Computed values

SCAN gives a two-dimensional (2D) nanosheet of CdI2 (cadmium(II) iodide) an ionization potential (IP) of 6.7 eV.
HSE06@PBE predicts that rhombohedral BiAlO3 in R3m (+1.5% biaxial strain in the (0001) plane, other dimensions held) has a calculated band gap E_g of 4.0 eV.
DFT (PBE) predicts that a two-dimensional (2D) nanosheet of CaCdCl4 (+3% uniaxial strain in its plane, at right angles to a shortest lattice vector) has an ionization potential (IP) of 8.0 eV.
DFT (PBE) predicts that InGaAl2N4 in P-4m2 has a frequency of the lowest Γ-point optical mode (negative values denote imaginary frequencies) of 116.9 cm⁻¹, an orientationally averaged electronic relative permittivity ε_r,∞ of 5.797 and a mean long-wavelength refractive index of 2.408.
DFT (PBEsol) predicts that tetragonal CsRbPb2I6 in P4/mmm has a m_e* of 0.15 mₑ.
MACE-MPA-0 (machine-learned potential) predicts that orthorhombic Pb2ZrTiO6 (lead zirconate titanate 50/50) in Amm2 (-2.25% biaxial strain in the (001) plane) has a strain-induced change in total energy of 4.760 meV/atom and an average of the two in-plane principal stresses (tension taken as positive) of -2.331 GPa.
DFT (PBE) predicts that beta-moly disilicide (+2% biaxial strain in the (0001) plane) (remark: without LO-TO splitting) has a highest optical phonon frequency at Γ of 406 cm⁻¹. Measurements on unstrained MoSi2 (I4/mmm) find a highest zone-centre phonon of 440 cm⁻¹ (Raman scattering).
PET-MAD-S 1.6 (machine-learned potential) gives orthorhombic ZrTiO4 (zirconium titanate) in Pmn21 (+2% biaxial strain in the (001) plane) an atomic volume of 19 Å^3/atom.
DFT (PBEsol) gives orthorhombic CdInGaS4 in P222 an atomic volume of 24 Å^3/atom. As measured, CdInGaS4 (P3m1) has a volume of 24.13 Å³/atom (diffraction).
PET-OMAD-S (machine-learned potential) predicts that rhombohedral Nb3Mo3PtAl in R3 has an atomic volume of 16 Å^3/atom.
DFT (PBEsol) gives monoclinic HfSiO4 (hafnium orthosilicate) in P21 a calculated band gap E_g of 4.9 eV. Experiment gives HfSiO4 (amorphous) a band gap of 6.0 eV.
DFT (PBE) predicts that MoCr2Sn6 in C222 (remark: not the ground state) has a ρ of 8.149 g cm⁻³, an average nearest-neighbour interatomic distance of 2.918 Å, a cell parameter a of 5.348 Å, a b lattice parameter of 9.197 Å, a unit cell dimension c of 7.558 Å and a mean distance d_avg of the 10 nearest atoms from the Sn site of 3.029 Å.
DFT (PBEsol) predicts that AlB2-type TiB2 in P6/mmm has an atomic volume of 8 Å^3/atom. Experiment gives TiB2 (P6/mmm) a volume of 8.55 Å³/atom (diffraction).
DFT (LDA) predicts that rock-salt lead(II) telluride (+2.4% biaxial strain in the (111) plane, other dimensions held) has a calculated minimum direct band gap of 0.650 eV. As measured, unstrained PbTe (rocksalt, Fm-3m) has a smallest direct gap of 0.32 eV (300 K, direct).
PET-MAD-S 1.6+D3(BJ) (machine-learned potential) predicts that a two-dimensional (2D) nanosheet of ZrSnS4 (+1.5% uniaxial strain in its plane, at right angles to a shortest lattice vector) has a strain-induced change in total energy of 1.513 meV/atom and a uniaxial stress (tension positive) of 0.854 N/m.
PBE+D3(BJ) gives tetragonal SnOS in P4/nmm (on the lattice of MoOS) a calculated band gap E_g of 0.0 eV.